Computed values

compound, space group, functional, shear modulus μ [GPa], modulus of elasticity in tension [GPa], ν, mass per unit volume [g/cm³], hydrostatic bulk modulus [GPa], universal anisotropy index A^U, measured
orthorhombic Ca2In3Bi3 intermetallic, Pmmm, r2SCAN+rVV10, 11.8, 32.4, 0.38, 7.74, 43.7, 0.86, -
Ca2YMg9, R-3m, r2SCAN, 22.6, 56.2, 0.24, 2.03, 36.5, 0.21, -
triclinic gadolinium tungsten oxide Gd2W4O15, P-1, r2SCAN, 22.7, 60.8, 0.34, 6.86, 57.8, 1.5, -
cubic copper vanadium sulfide CuV2S4, F-43m, r2SCAN, 42.1, 111, 0.32, 4.09, 102, 0.24, "CuV2S4 (spinel, Fd-3m): density 4.12 g/cm³ (X-ray density)"
tetragonal CoAl3 intermetallic, P4_2/mnm, r2SCAN, 79.5, 196, 0.23, 3.88, 119, 0.52, -
triclinic Al3Ca6N18Si8, P1, r2SCAN, 92.0, 232, 0.26, 3.20, 164, 0.41, -
monoclinic Ca4Au5Ga3 intermetallic, Cm, r2SCAN, 26.6, 71.0, 0.33, 8.66, 68.6, 0.23, -
orthorhombic platinum sulfide PtS2, Pnma, r2SCAN, 44.5, 114, 0.28, 7.69, 83.7, 0.67, PtS2 (P-3m1): density 7.85 g/cm³ (300 K)
tetragonal La3N5Se2Ta2, I4/mmm, r2SCAN, 72.9, 183, 0.26, 8.22, 114, 0.82, -
monoclinic Hf2Ni7 intermetallic, C2/m, r2SCAN, 85.5, 226, 0.32, 11.4, 207, 0.54, -
rhombohedral BSZr2, R-3m, r2SCAN, 102, 248, 0.21, 5.68, 144, 0.31, -
orthorhombic indium tin telluride InSn4Te5, Immm, r2SCAN+rVV10, 23.9, 61.1, 0.28, 6.52, 46.1, 2.9, -
triclinic AgPRb2S4, P-1, r2SCAN+rVV10, 10.0, 26.0, 0.31, 3.41, 21.6, 1.5, -
orthorhombic yttrium hafnium sulfide Y2HfS5, Pnma, r2SCAN, 49.7, 126, 0.27, 5.29, 91.1, 0.09, -
Hf5Al2C3, R-3m, r2SCAN, 124, 293, 0.19, 10.3, 155, 0.03, -
praseodymium orthoferrite (FeO3Pr), -, r2SCAN+U, 84.6, 219, 0.30, 6.73, 179, 0.17, "density 6.82 g/cm³ (single crystal, X-ray density, X-ray diffraction)"
cubic tin arsenide SnAs2, Pa-3, r2SCAN+rVV10, 25.8, 68.5, 0.33, 6.23, 65.6, 0.81, -
orthorhombic silver tin selenide Ag2SnSe3, Cmc2_1, r2SCAN+rVV10, 10.4, 29.0, 0.40, 5.78, 48.7, 0.31, "Ag2SnSe3 (cubic): density 7.05 g/cm³ (synthesized at 6.5 GPa and 1000 C, X-ray density)"
La2ZnMoO6, P-1, r2SCAN+U, 51.1, 138, 0.35, 6.92, 150, 0.59, -
Mg2AlVO6, R3, r2SCAN, 84.8, 218, 0.28, 3.91, 166, 1.3, -
cubic rubidium nickel chloride Rb2NiCl6, Fm-3m, r2SCAN+U+rVV10, 10.8, 27.5, 0.27, 3.26, 19.7, 0.44, -
rhombohedral B7FO13Zn3, R3c, r2SCAN, 94.7, 235, 0.24, 3.79, 151, 0.11, -
rhombohedral nickel chromium oxide NiCr3O6, R3, r2SCAN+U, 97.9, 257, 0.31, 5.36, 227, 0.28, -
tetragonal Sr2Au3Zn4Al intermetallic, P-4m2, r2SCAN, 20.4, 55.8, 0.37, 8.38, 69.2, 0.32, -
Ta4Ni2N, Fd-3m, r2SCAN, 126, 326, 0.29, 14.8, 260, 0.00, -
tetragonal HfCu2Al5 intermetallic, I4/mmm, r2SCAN, 76.3, 190, 0.24, 6.15, 123, 0.48, -
elpasolite F6GaKRb2, Fm-3m, r2SCAN, 19.2, 50.1, 0.31, 3.85, 43.4, 1.8, -
rutile CrO2, -, r2SCAN+U, 118, 306, 0.29, 4.90, 242, 2.1, "density 4.9 g/cm³, bulk modulus 235 GPa (powder, high-pressure X-ray diffraction)"
NaCl-type AsPa, -, r2SCAN, 63.8, 163, 0.28, 10.5, 123, 2.9, -
hexagonal yttrium nickel zinc germanide Y3NiZn3Ge2, P-62m, r2SCAN, 54.1, 135, 0.25, 6.51, 87.1, 1.0, -
tetragonal yttrium scandium vanadium oxide YScV2O8, I-4m2, r2SCAN, 54.1, 145, 0.34, 4.02, 147, 1.6, -
trigonal RhPt2Ga2 intermetallic, P-3m1, r2SCAN, 64.7, 174, 0.34, 13.6, 186, 0.06, -